formula; space group; system; method; result; experimental value
cubic K₂TaCl₆ (potassium hexachlorotantalate(IV)); Fm3̄m; -; r2SCAN; average volume per atom 26.7 Å³ per atom; volume = 27.72 Å³/atom (293 K, diffraction)
trigonal Ti₉Al₃C₂N; P3̄m1; -2.4% equibiaxial strain in (101̄0); r2SCAN; "DOS near EF (about ±0.4 eV) 0.705 states/eV per atom; energy difference ΔE with respect to the unstrained lattice 15.77 meV per atom; average of the two in-plane principal stresses (tension taken as positive) -7.500 GPa"; -